| Formula | Symmetry | Case | Theory | Remark | Result | expt. |
|---|---|---|---|---|---|---|
| LiYZnP₂ | Pmmm, #47 | - | PBEsol+SOC | doubtful: it includes the strain energy of another functional's geometry | formation energy -0.77 eV/atom | - |
| gamma-GaSe | R3m | +3% biaxial strain in the (0001) plane | rVV10 | - | lowest ω_opt(Γ) (< 0 if imaginary) 54.48 cm⁻¹ | - |
| AlBNAs | R3m | - | DFT-HSE06 | - | computed minimum direct energy gap 1.452 eV | - |
| defect chalcopyrite cadmium selenogallate | I4̄, #82 | (001) biaxial strain, ε∥ = -3%, ε⊥ = 0 | DFT (LDA) | - | mh* (harmonic average over directions) 0.259 mₑ | - |
| NiSn₃P₄ | I4̄2m, #121 | at 4 GPa | DFT-PBE | - | unit cell dimension a 5.625 Å; cell length c 11.29 Å; D_calc 5.007 g cm⁻³; avg. NN distance rNN 2.304 Å; average distance from the Sn site to its 4 nearest neighbors 2.546 Å | - |
| Nb2Ni3Ag | R-3m | - | PET-OMat-S (machine-learned potential) | - | bulk elastic modulus 178 GPa | - |
| Pb₃CdTaP₄ | P4̄3m, #215 | at 8 GPa | DFT-r2SCAN | - | mean density of states in a window of roughly ±0.2 eV centred on EF 0.524 states/eV per atom | - |
| YH3 | Fm-3m | -2.4% biaxial strain in the (001) plane | DFT-PBE | - | mean density of states in a window of roughly ±0.2 eV centred on EF 0.065 states/eV per atom | - |
| Ti₃MoN₂ | Imm2, #44 | - | DFT-PBE | - | longest Mo bond length in the first coordination shell 2.091 Å | - |
| elemental silicon | - | - | DFT-r2SCAN | - | volume 20.1 Å^3/atom | volume 20.02 Å³/atom (300 K, diffraction) |
| Tl12NFBr8 | P4/m | - | DFT-PBE | - | volume 34.2 Å^3/atom | - |
| galena (lead sulphide) | Fm3̄m, #225 | - | SevenNet-l3i5 (machine-learned potential) | without LO-TO splitting | top zone-centre optical mode 36 cm⁻¹ | highest zone-centre phonon 65 cm⁻¹ (at 300 K) |
| Co₂Ni₃Cu₂ | R3m, #160 | -1% isotropic strain within the (0001) plane | AM05 | - | total magnetic moment per atom 0.72 Bohr magnetons per atom | - |
| GeTiO₄ | P312, #149 | +0.5% isotropic strain within the (0001) plane | AM05 | - | computed energy gap 3.85 eV | - |
| lanthanum scandium oxide | P3m1, #156 | - | DFT-PBE | - | me* 1.04 mₑ | - |
| rutile zinc difluoride | - | uniaxial strain ε = +1.5% along [001] | DFT-PBE | - | elastic strain energy 0.872 meV/atom; axial stress under uniaxial loading (tensile positive) 1.620 GPa | - |